First-principles data

Task: estimate the rSCAN result for a two-dimensional crystal of orthorhombic GeSe (thickness of 2 layers).
Answer: calculated smallest valence-to-conduction band gap at the same k-point 1.258 eV
Experiment gives GeSe (Pnma) a smallest direct gap of 1.52 eV (nanostructure, 4 layers, diffuse reflectance).